Within LDA, PtSi4C4Sn [P3m1, No. 156] ((11-20) plane strained biaxially by +1.5%) is found to have a computed band gap of 0.00 eV.
InGa4N4Sb [Cm] was studied in r2SCAN, where its average distance from N to its 4 nearest neighbors equals 2.049 Å.
Within PET-MAD-S 1.6 (machine-learned potential), In4GaSb5 [R3m, No. 160] is found to have an elastic constant C44 of 20.11 GPa, a ν_H of 0.283, an estimated Vickers hardness (empirical correlation) of 3.391 GPa, a polycrystalline longitudinal sound velocity of 3.643 km s⁻¹, a transverse sound velocity v_t of the polycrystalline aggregate of 2.005 km s⁻¹ and a Debye temperature (elastic) of 205.7 K.
Within PET-OMAD-S+D3(BJ) (machine-learned potential), Hg7S6Se [R3m] is found to have a lowest Γ-point phonon frequency excluding acoustic modes (imaginary reported as negative) of 12.62 cm^-1.
CaAl2Te4 [I422, No. 97] was studied in r2SCAN (remark: without LO-TO splitting), where its ω_max(Γ) equals 353 cm^-1.
Within rVV10, PtTlF6 [C2/m] (remark: doubtful: it relaxed to a cell whose proportions differ from the given one's by over 8%) is found to have a lowest Γ-point phonon frequency excluding acoustic modes (imaginary reported as negative) of -61.69 cm^-1.
Zr2MoAu [Fm-3m, No. 225] ((001) plane strained biaxially by +1%) was studied in r2SCAN, where its lowest Γ-point phonon frequency excluding acoustic modes (imaginary reported as negative) equals 121.0 cm^-1.
Within r2SCAN, In3AlP4 [R3m, No. 160] is found to have a total (electronic + ionic) dielectric constant of 11.7.
Within PBEsol, RbRhSe2 [R-3m] (remark: without LO-TO splitting) is found to have an ω_max(Γ) of 235 cm^-1.
Within r2SCAN, LaOBr [P4/nmm, No. 129] is found to have an a-axis length of 4.138 Å, a cell length c of 7.641 Å, a density of 5.960 g/cc and a mean nearest-neighbour distance of 2.695 Å. As measured, it has a = 4.162, c = 7.381 Å (tetragonal layered, powder XRD) and a density of 6.11 g/cm³ (PbFCl type, X-ray density from lattice constants, X-ray diffraction).
CuGa2AsS2 [I-4m2, No. 119] was studied in PET-MAD-S 1.6 (machine-learned potential), where its bulk modulus K equals 71 GPa.
VNbGe4 [C2/m, No. 12] was studied in r2SCAN, where its density equals 7.799 g/cc, its mean nearest-neighbour distance equals 2.688 Å, its a-axis length equals 8.995 Å, its b lattice parameter equals 3.328 Å, its cell length c equals 6.648 Å and its ∠(a, c) of the conventional cell equals 111.6 deg.
Si2CN4 [Aea2, No. 41] was studied in PET-MAD-S 1.6 (machine-learned potential), where its atomic volume equals 13.2 A^3/atom.
Within r2SCAN+SOC, NiAs-type SnCu [P63/mmc] (+2% biaxial strain in the (0001) plane) (remark: doubtful) is found to have an elastic strain energy of 8.052 meV/atom.
Within rVV10+SOC, fluorite-type PtAl2 [Fm-3m] is found to have an average DOS within approximately ±0.2 eV of the Fermi level of 0.410 states/eV per atom and an average Fermi velocity of 9.206 10⁵ m/s.
Within PET-MAD-S 1.6 (machine-learned potential), CaHfO3 [Imma, No. 74] is found to have an atomic volume of 12.8 A^3/atom.